Measurements on SrCrF6 (R-3m) find a volume of 12.52 Å³/atom (diffraction). Within r2SCAN+rVV10, SrCrF₆ (R3̄) is found to have an average volume per atom of 14 A^3/atom. Within LAK, ScAlN2 (R-3m) (+6.75% shear strain between [1-100] and [11-20]) is found to have a calculated smallest direct gap of 3.020 eV. Within PET-MAD-S 1.6 (machine-learned potential), RaMgSbH (P3m1) is found to have a bulk modulus B0 of 34 GPa. Within PET-OMat-S (machine-learned potential), HfZrCSb (P6₃mc) is found to have a formation enthalpy of -0.8 eV atom⁻¹. ordered In₀.₆Ga₀.₄Bi (R3m) was studied in r2SCAN (remark: without LO-TO splitting), where its highest optical phonon frequency at Γ equals 180 cm⁻¹. Within PBEsol, CaMgGe₂Al (I4̄m2) is found to have a lowest zone-centre optic mode frequency (negative when imaginary) of 89.50 cm⁻¹, a ρph(300 K) in the ab plane of 53.61 μΩ cm, a phonon resistivity ρph parallel to c at T = 300 K of 15.79 μΩ cm, a total EPC strength λ of 0.601 and an average distance an electron travels between collisions at 300 K of 6.066 nm. Measurements on unstrained MgO (Fm-3m) find a band gap of 7.7 eV (direct, optical). magnesium oxide (MgO) (P3m1) (lattice parameters set to ZnO values) was studied in M08-HX, where its calculated smallest direct gap equals 8.161 eV. yttrium(III) selenide (Y₂Se₃) (C2/m) was studied in PBEsol, where its bulk modulus B0 equals 44 GPa. Within PBEsol, RbKPdBr₄ (Pmmm) (sheared by +2.25% between the [001] and [100] axes) (remark: doubtful) is found to have a static dielectric constant κ of 6. Ba₃Y (Pmm2) was studied in LDA, where its formation enthalpy equals 0.2 eV atom⁻¹. Within PBEsol, NaRhS₂ (P3̄m1) is found to have a formation enthalpy of -0.8 eV atom⁻¹. NiInBi (P6₃mc) was studied in r2SCAN (remark: without LO-TO splitting), where its highest optical phonon frequency at Γ equals 185 cm⁻¹. NaTlSe₂S (Cm) was studied in WC, where its calculated smallest direct gap equals 0.588 eV. Within r2SCAN, Mo₃W₂Ru (P4/mmm) (lattice parameters set to Ta₃W₂Ru values) is found to have an average nearest-neighbor distance of 2.758 Å and a ⟨dNN⟩ (Mo site, 8-fold coordination) of 2.776 Å. TiSnPtSe₆ (P3m1) was studied in LDA, where its density of states within about 0.2 eV of the Fermi energy equals 0.225 states/eV per atom. vanadium aluminum carbide MAX phase (ε_biax = -1% in the (112̄0) plane) was studied in TM, where its density of states within about 0.2 eV of the Fermi energy equals 0.541 states/eV per atom, its strain energy equals 2.942 meV/atom and its average in-plane stress (tensile positive) equals -4.046 GPa.